According to GFN1-xTB (tight binding), SnSi5C6 (space group P3m1) (+2.25% biaxial strain in the (0001) plane) has a calculated bandgap of 2.00 eV.
At the GGA-PBEsol level, InRh3Fe2 (space group P-3m1, no. 164) (+1% (11-20) biaxial strain) shows a magnetic moment per atom of 1.40 Bohr magnetons per atom.
According to CHGNet 0.3.0 (machine-learned potential), Nb2TiHfC2N2 (space group P3m1, no. 156) (+2% [11-20] uniaxial strain, lateral dimensions fixed) has a ΔE vs. the undeformed cell of 4.922 meV/atom and a longitudinal stress in uniaxial tension (+) or compression (−) of 6.478 GPa.
At the LDA+U level, CdCl2-type nickelous chloride (at p = 4.5 GPa) shows a largest atomic spin magnetic moment of 1.530 μB. As measured, NiCl2 (CdCl2 type, R-3m) at ambient pressure has an ordered moment of 2.11 μB (for Ni).
According to GGA-PBE, NiAg (space group R-3m) has a ⟨v_F⟩ of 2.836 10⁵ m/s and an energy per atom referenced to the Cmmm structure of -39.70 meV/atom.
According to PET-OMAD-S+D3(BJ) (machine-learned potential), Cd6S2Se3Te (space group P3m1, no. 156) has an elastic constant C44 of 12.17 GPa, a ν_H of 0.386, a longitudinal wave speed c_L in a polycrystal of 3.632 km s⁻¹, a v_t (polycrystal) of 1.568 km s⁻¹ and a Θ_D (elastic) of 175.7 K.
At the LDA level, rocksalt lithium fluoride (remark: without LO-TO splitting) shows a highest optical phonon frequency at Γ of 351 cm^-1. In the lab, it shows a highest zone-centre phonon of 305.2 cm⁻¹.
According to LDA, HgKSb (space group P6_3/mmc, no. 194) has a volume of 32.0 A^3/atom.
According to r²SCAN, Ca3PCl3 (space group Pm-3m, no. 221) has a calculated bandgap of 2.18 eV.
According to GGA-PBE, Co4GeSi3 (space group R3) has a volume of 11.3 A^3/atom.
At the PBE+D3(BJ) level, CaSO4 (space group F-43m) (+1% uniaxial strain along [001]) (remark: doubtful: differences from other cells or methods may come from unequal k-meshes, smearings or other settings; without LO-TO splitting) shows a highest optical phonon frequency at Γ of 1087 cm^-1. When unstrained CaSO4 (Cmcm) is measured, the highest zone-centre phonon is 1160 cm⁻¹ (Raman).
At the AM05 level, MoLaNaO5 (space group P4/nmm, no. 129) (remark: doubtful: it includes the strain energy of another functional's geometry) shows an E_f of -2.43 eV/atom.
At the LDA (VWN) level, CdAg (space group Pm-3m) shows a density of states within about 0.2 eV of the Fermi energy of 0.251 states/eV per atom.
At the GFN1-xTB (tight binding) level, MoW2NbS8 (space group P3m1, no. 156) (at p = 4 GPa) shows a volume of 16.0 A^3/atom.
According to GGA-PBE, PtTiSi (space group Pnma, no. 62) (fixed ZrPtSi cell) has a density of states within about 0.4 eV of the Fermi energy of 0.575 states/eV per atom.
At the GGA-PBEsol level, CdCo3N (space group Pm-3m, no. 221) (FM state) shows a magnetic moment per atom of 0.61 Bohr magnetons per atom.
At the GGA-PBEsol level, CdLi3Na3Br8 (space group C2/m, no. 12) (+0.75% (100) biaxial strain) shows a lattice parameter along the a axis of 11.40 angstrom, a unit cell dimension b of 11.48 angstrom, a lattice constant c of 8.034 angstrom, a mass density of 3.741 g/cm^3, a mean nearest-neighbor separation of 2.804 angstrom and a minimum first-shell coordination distance d_min of Li of 2.760 angstrom.
At the GGA-PBE level, HfPbCSn (space group P3m1) shows a volume of 22.1 A^3/atom.
According to GGA-PBEsol, silicon(IV) oxide (space group P6_222, no. 180) (under biaxial strain of -3% in the (0001) plane, other dimensions fixed) has a mean nearest-neighbor separation of 1.597 angstrom, a minimum first-shell coordination distance d_min of O of 1.597 angstrom and a maximum first-shell O–neighbour separation r_max of 1.597 angstrom.
According to PET-OMat-S (machine-learned potential), Ba2SnTiO6 (space group P4/mmm) (at 3 GPa) has a volume of 13.6 A^3/atom.
At the PET-OMat-S (machine-learned potential) level, NiPdSi2 (space group Pmn2_1, no. 31) shows a volume of 13.6 A^3/atom.
According to GGA-PBEsol, Zn2CoO3 (space group Cm, no. 8) (remark: doubtful) has a density of states within about 0.4 eV of the Fermi energy of 0.191 states/eV per atom.
At the r²SCAN level, VNb2CN2 (space group P-6m2) shows a volume of 10.3 A^3/atom.
At the HSE level, Hg4Cd4S7Se (space group Pm, no. 6) (+1% (001) biaxial strain) shows a calculated minimum direct energy gap of 1.103 eV.